First-principles data

[DFT-r2SCAN] SiO₂ in Pn3̄m: V/N = 9.0 Å³ per atom; vs observed: SiO2 (P3221): volume 12.57 Å³/atom (diffraction)
[r²SCAN+rVV10] In₃BrF₂ in Pn3̄m: V/N = 33.2 Å³ per atom
[DFT-r2SCAN] Ti2Ta2AlC3 in P63/mmc: V/N = 12.2 Å³ per atom
[DFT-PBEsol] Ga₂ZnIr₃ in P4/mmm: V/N = 13.6 Å³ per atom
[r²SCAN+rVV10] ReBa₃N₄Br in Pnma: V/N = 21.9 Å³ per atom
[DFT-r2SCAN] SnSc₃N in Pm3̄m: V/N = 17.6 Å³ per atom
[DFT-r2SCAN] LaNiC2 in Amm2: V/N = 13.9 Å³ per atom
[DFT-PBEsol] Li2TaIr4Al in P4/mmm: V/N = 13.3 Å³ per atom
[DFT-r2SCAN] MnZnO₂ in P3m1: V/N = 12.4 Å³ per atom
[DFT-r2SCAN] CuSc₃O in Pm3̄m: V/N = 16.1 Å³ per atom
[DFT-r2SCAN] CoZr₆Ge₂ in P6̄2m: V/N = 19.6 Å³ per atom
[DFT-r2SCAN] Mn2Fe3Si in P63/mmc: V/N = 12.7 Å³ per atom
[DFT-r2SCAN] AlZnTi₆ in Fm3̄m: V/N = 16.4 Å³ per atom
[r²SCAN+rVV10] CdCaAsF in P4/nmm: V/N = 19.0 Å³ per atom
[DFT-r2SCAN] Zr₉O₁₀ in Pnma: V/N = 12.6 Å³ per atom
[DFT-r2SCAN] Sc6CN2 in P-31m: V/N = 16.7 Å³ per atom